Calculated properties

YScCu (space group P4/nmm), (101) surface, 11.1 Å film by PBEsol → work function 2.8 eV
V11Cr (space group Cmmm) by PBEsol → density of states within about 0.4 eV of the Fermi level 1.521 states/eV per atom
hexagonal CsCdBr3, Zn_Cd, sublattice concentration 1/12 by HSE06 → calculated widest gap near the Fermi level 4.183 eV, calculated gap between filled and empty levels 4.183 eV [observed: undoped CsCdBr3 (P63/mmc): optical gap 4.1 eV (experimental value quoted from earlier work)]
Pt2NiAg, thin (11-20)-oriented layer, ≈8 Å thick, Ag → Au substitution at the outermost Ag sites by HSE06 → calculated band gap 0.0 eV